DFT results

When rutile (titanium dioxide) (+0.75% biaxial strain parallel to (001)) is calculated with GGA-PBE, the volume is 10.8 Å³/atom. When unstrained TiO2 (P42/mnm) is measured, the volume is 10.41 Å³/atom (diffraction).
When ordered Hg<sub>0.8</sub>Zn<sub>0.2</sub>S in R3m (under biaxial strain of -2.4% in the (10-10) plane, other dimensions fixed) is calculated with PBE+D3, the energy relative to the unstrained cell is 13.00 meV/atom and the mean in-plane stress, positive in tension is -3.681 GPa.
When AlCu in P4/mmm (-1% biaxial strain parallel to (110)) is calculated with r²SCAN (remark: without LO-TO splitting), the highest zone-center phonon frequency is 278 cm-1.
We ran PET-OMat-S (machine-learned potential) on wurtzite gallium antimonide (remark: without LO-TO splitting) and found that its highest zone-center phonon frequency is 210 cm-1. As measured, GaSb (zinc blende, F-43m) has a highest zone-centre phonon of 225.6 cm⁻¹ (Raman scattering).
When PbTiN<sub>2</sub> in P4/nmm is calculated with GGA-PBEsol, the formation energy is -0.72 eV/atom.
When β-silicon nitride is calculated with GLLB-SC, the hole mass (harmonic mean over directions) is 1.166 m_e.
We ran DFT-LDA on Cd<sub>3</sub>SeTe<sub>2</sub> in P3m1 (pressurized to 4.5 GPa) and found that its lowest optical phonon at the zone centre (negative if imaginary) is 14.55 cm⁻¹.
When fct iron platinum (+0.5% biaxial strain parallel to (001)) is calculated with MEAM (force field), the lowest optical phonon at the zone centre (negative if imaginary) is 174.8 cm⁻¹.
We ran optB88-vdW on ordered Mo<sub>0.25</sub>W<sub>0.75</sub>S<sub>2</sub> in Imm2 (-1.6% biaxial strain parallel to (001)) (remark: doubtful) and found that its mean electron effective mass is 0.51 m_e.
We ran SevenNet-l3i5 (machine-learned potential) on CdZn<sub>2</sub>In<sub>2</sub>O<sub>6</sub> in R3m and found that its elastic constant C44 is 32.81 GPa, its Poisson's ratio (Hill average) is 0.368, its longitudinal speed of sound in a polycrystal is 5.336 km/s, its transverse speed of sound in a polycrystal is 2.438 km/s and its elastic Debye temperature is 339.2 K.
We ran GGA-PBEsol on LaI3 in P63/m and found that its volume is 38.0 Å³/atom.
We ran rSCAN on ZrSiGe<sub>2</sub> in Pmm2 (remark: doubtful: it includes the strain energy of another functional's geometry) and found that its formation energy is 0.28 eV/atom.
When CoZnO<sub>2</sub> in P3m1 (P3m1-ordered, unlike-pair fraction 50%) is calculated with GGA-PBE, the volume is 12.3 Å³/atom.
When ordered LaW<sub>0.5</sub>Mo<sub>0.5</sub>N<sub>3</sub> in Pmm2 (pressurized to 5 GPa) is calculated with GGA-PBE, the longest distance from Mo to its first shell of neighbours is 1.783 Å and the change in volume is -6.847 %.
We ran Stillinger-Weber (force field) on ordered Cd<sub>0.25</sub>Zn<sub>0.75</sub>Se<sub>0.75</sub>Te<sub>0.25</sub> in Pmm2 (+5.4% [010]/[100] shear strain) and found that its energy relative to the unstrained cell is 5.483 meV/atom and its shear stress is 1.281 GPa.
When HfTaC<sub>2</sub> in P4/mmm is calculated with WC, the volume is 11.6 Å³/atom.